compound; space group; functional; magnetization M [Bohr magnetons per atom]; measured
tetragonal K2Sr2CuO2F4; I4/mmm, #139; r2SCAN; 0.00; -
orthorhombic CuTeSeBr; P2_12_12_1, #19; r2SCAN+rVV10; 0.00; -
Zintl phase NaTl; -; r2SCAN; 0.00; -
triclinic LaAsP4; P-1, #2; r2SCAN; 0.00; -
rhombohedral CoTeO3; R-3, #148; r2SCAN+U; 0.00; -
rhombohedral double perovskite Sr2CrOsO6; -; r2SCAN+U; 0.00; saturation moment per atom 0.022 μB (polycrystal, 4.5 K, vibrating-sample magnetometry up to 35 T)
orthorhombic OsGa2; Fddd, #70; PBE; 0.00; -
KRuO2(OH); I41/amd; r2SCAN; 0.00; -
trigonal RbNaBeF4; P3, #143; r2SCAN; 0.00; -
tetragonal Cs2NaBiI6; I4/m, #87; r2SCAN; 0.00; -
MgFeO2; I41/amd; PBE+U; 0.00; -
RbPF6; Pa-3; r2SCAN; 0.00; -
trigonal Li3Hf4As5; P-3m1, #164; r2SCAN; 0.00; -
rhombohedral TlMnTe2; R-3m, #166; r2SCAN; 1.03; -
ReO(PO4); P-1; r2SCAN; 0.00; -
SrCaPb; Pnma; HSE06; 0.00; -